First-principles data

crystal & space group & system & experiment & theory & remark & result \\
\hline
Fe$_{3}$CoGa & Cm, No. 8 & - & - & r2SCAN & 45% if the elements aren't told apart & fraction of the Wulff shape covered by the predominant {hkl} family 16 % \\
NaSrSbO$_{4}$ & P2$_{1}$/c, No. 14 & - & - & derived from HSE06, and from the study of self-trapping (r2SCAN, with the carrier's self-interaction removed) & - & computed E$_{g}$ − STH level depth 2.13 eV \\
NaSr6Ni8Ir2Zn3Si2 & P-3m1 & - & - & r2SCAN+rVV10 & - & E$_{f}$ -0.28 eV atom⁻¹ \\
CdS$_{2}$ & P2$_{1}$/c, No. 14 & - & - & r2SCAN+rVV10 & - & modulus of rigidity (G) 25 GPa; elastic modulus (E) 68 GPa \\
HfTaB3 & Cmcm & (131) surface & - & r2SCAN & - & workfunction 4.27 eV \\
Mn$_{9}$Au$_{2}$Al$_{5}$ & P4mm, No. 99 & - & - & r2SCAN & - & V/N 14.3 Å3/atom \\
B$_{2}$AsP & Cmmm, No. 65 & - & - & r2SCAN+rVV10 & - & bulk modulus B$_{0}$ 144 GPa \\
orthorhombic Cu$_{3}$Ge & - & dilute Ca solute & - & r2SCAN & - & Ge-site substitutional solution enthalpy of Ca 0.91 eV; solution energy of Ca on the Ge site at saturation 3.02 eV; relaxation volume of Ca on the Ge site 11.7 Å³; solute–vacancy binding energy of Ca substituting for Ge 0.71 eV \\
K2PtTe3 & C2/m & (010) surface & - & r2SCAN+rVV10 & may be polar & γ$_{surf}$ 0.33 J m⁻² \\
Ni2Ir11CdSn12Bi2 & P-3m1 & - & - & r2SCAN & - & E$_{f}$ -0.18 eV atom⁻¹ \\
HfNb$_{4}$Si$_{2}$Sb & C2/m, No. 12 & - & - & r2SCAN & - & E$_{f}$ -0.67 eV atom⁻¹ \\
Cs$_{2}$AgScI$_{6}$ & I4/m, No. 87 & interstitial hydrogen & - & r2SCAN, against HSE06's band edges & - & donor depth below E$_{c}$ 1.15 eV; acceptor ionisation energy (E$_{A}$ − E$_{V}$) 1.89 eV; deepest defect level measured from the nearest band edge 1.15 eV; ΔE$_{form}$(H_i, q = +1) at the VBM 0.41 eV \\
Ba3SrCu2Sc2O6Te2 & P4mm & - & - & r2SCAN+rVV10 & - & magnetization M 0.00 μ_B/atom \\
Mg$_{4}$Ag$_{3}$Tl & P4/mmm, No. 123 & - & - & r2SCAN & - & E$_{f}$ -0.16 eV atom⁻¹ \\
OsSi$_{2}$P$_{4}$ & Pc, No. 7 & - & - & r2SCAN & - & magnetization M 0.00 μ_B/atom \\
Hf$_{2}$C & P4$_{2}$/mnm, No. 136 & (210) face & - & r2SCAN & - & workfunction 3.74 eV \\
SrCaNi4 & F-43m & - & - & r2SCAN & - & bulk modulus B$_{0}$ 90 GPa \\
MgCdZn$_{2}$Be$_{4}$Te$_{8}$ & P1, No. 1 & - & - & r2SCAN & - & modulus of rigidity (G) 27 GPa; elastic modulus (E) 69 GPa \\
Ca$_{2}$Sn & P$\bar{6}$2m, No. 189 & - & - & r2SCAN+rVV10 & - & E$_{f}$ -0.75 eV atom⁻¹ \\
KLaSiO$_{4}$ & Pnma, No. 62 & - & - & r2SCAN & - & crystallographic density D$_{x}$ 4.61 g/cm3; atomization energy per atom 6.17 eV atom⁻¹ \\
Pb2ThO4 & I4/mmm & - & - & r2SCAN+rVV10 & - & magnetization M 0.00 μ_B/atom \\
TlSbO$_{3}$ & R3m, No. 160 & - & TlSbO3 (P6322): volume = 17.40 Å³/atom (diffraction) & HSEsol & - & V/N 14.4 Å3/atom \\
CuVO$_{4}$ & C2/c, No. 15 & - & - & r2SCAN+U & - & magnetization M 0.00 μ_B/atom \\
Mg3Ni3Al2 & R-3m & - & - & r2SCAN & - & E$_{f}$ -0.30 eV atom⁻¹ \\